Simulation summary

manganese(II) tungstate (Cmcm), ion: H, by: interstitial, directions: 1
functional: a search for hops corrected in HSE06 (with a learned potential, which alone relaxed some or all structures)
migration barrier for interstitial H along the easiest path, by HSE06: 0.06 eV

La4Zn3O9 (Pnma)
functional: hybrid DFT (HSE06)
theoretical band gap: 3.43 eV

Ga1 In5 Na1 Pt3 (P-3m1)
functional: hybrid DFT (HSE06)
theoretical band gap: 0.00 eV

Al1 F7 Sn1 (Imma)
functional: hybrid DFT (HSE06)
theoretical least direct gap: 7.41 eV

magnesium metaniobate (P3)
functional: DFT (r2SCAN)
formation energy: -2.94 eV per atom
observed: MgNb2O6 (Pbcn): formation enthalpy = -2576 kJ/mol (powder, DSC heat of reaction of MgO with Nb2O5)

Ra2P2S6 (P-1)
functional: r2SCAN+rVV10
density: 4.51 g/cm³
energy above competing phases: -63 meV/atom
cohesive energy: 4.26 eV/atom

Be6 Cu2 Pd1 (I4/mmm), V_Cu[0]
functional: r2SCAN+rVV10
change of the net moment by a vacancy: 0.00 μB

Cu1 Ir1 Pt6 Si4 (P-43m)
functional: OFR2
formation energy: -0.62 eV per atom

N8 Rb1 Ti6 (P21/m)
functional: DFT (r2SCAN)
magnetic moment: 0.00 μB per atom

Ba1 Ca1 Se8 Si4 Sr8 (R-3m)
functional: DFT (r2SCAN)
volume: 28.6 Å³ per atom

NaTl2Ba(BO3)3 (R3)
functional: DFT (r2SCAN)
electronic permittivity by r2SCAN: 3.91

Ti6N7 (R-3)
functional: DFT (r2SCAN)
formation energy: -1.84 eV per atom

La2TiVO6 (P21/c), (010) surface
functional: DFT (r2SCAN)
work function: 2.89 eV

Ca2 O9 Ti5 (P-1)
functional: r2SCAN+U
theoretical band gap: 0.61 eV

Br1 Cl3 Tl4 (Im-3m)
functional: G0W0 with spin-orbit coupling
theoretical band gap: 2.86 eV

Ga1 O1 Sb1 Sr1 (Pnma)
functional: r2SCAN+rVV10
volume: 24.6 Å³ per atom